Computed values

At the DFT (PBEsol) level, Al1 C1 Cr2 (No. 160) shows an atomic volume of 10.8 Å^3/atom.
According to r2SCAN meta-GGA, Ca2Pd3As (R-3m) has an atomic volume of 18.8 Å^3/atom.
According to r2SCAN meta-GGA, Ga3 Ge2 Mg3 Pt1 (No. 189) has an atomic volume of 17.6 Å^3/atom.
At the HSE06 hybrid DFT level, Mg6 O8 Ti1 (No. 225) shows an atomic volume of 9.9 Å^3/atom.
At the PET-MAD-S 1.6 (machine-learned potential) level, Nb3CrC3 (R3m) (-0.75% biaxial strain in the (0001) plane) shows an atomic volume of 11.5 Å^3/atom.
According to DFT (PBEsol), Mo1 Zn1 (No. 139) (ε$_{biax}$ = +2% in the (100) plane) has an atomic volume of 14.9 Å^3/atom.
According to r2SCAN meta-GGA, Pb4 Se1 Sn4 Te7 (No. 160) (at 3 gigapascals) has an atomic volume of 31.0 Å^3/atom.
Experimentally, Co3 Ta1 (R-3m) has a volume of 12.21 Å³/atom (diffraction). According to EAM (force field), Co3 Ta1 (No. 166) has an atomic volume of 12.3 Å^3/atom.
At the PET-MAD-S 1.6+D3(BJ) (machine-learned potential) level, O4 Ru1 (No. 15) (ε$_{biax}$ = +1% in the (001) plane) shows an atomic volume of 15.3 Å^3/atom.
According to r2SCAN meta-GGA, Ga1 Ti2 Zn1 (No. 123) (ε$_{biax}$ = +2.4% in the (001) plane) has an atomic volume of 15.6 Å^3/atom.
At the HSE06 hybrid DFT level, Be5 Cd3 S4 Se4 (No. 156) shows an atomic volume of 19.6 Å^3/atom.
When unstrained Ru1 Si1 Ti1 (Ima2) is measured, the volume is 14.16 Å³/atom (diffraction). At the HSE06 hybrid DFT level, Ru1 Si1 Ti1 (No. 62) (ε$_{biax}$ = -3% in the (001) plane) shows an atomic volume of 13.9 Å^3/atom.
According to r2SCAN meta-GGA, Hg2 Pb3 Se2 Te3 (No. 160) has an atomic volume of 30.4 Å^3/atom.
Measurements on unstrained Np1 Sn3 (Pm-3m) find a volume of 24.77 Å³/atom (diffraction). According to PET-OMat-S (machine-learned potential), Np1 Sn3 (No. 221) (ε$_{biax}$ = +3% in the (001) plane) has an atomic volume of 25.8 Å^3/atom.
At the PET-OMat-S (machine-learned potential) level, As3 B3 In1 Sb1 (No. 1) shows an atomic volume of 18.5 Å^3/atom.
According to rVV10, I2 Se1 Sr2 (No. 166) has an atomic volume of 38.6 Å^3/atom.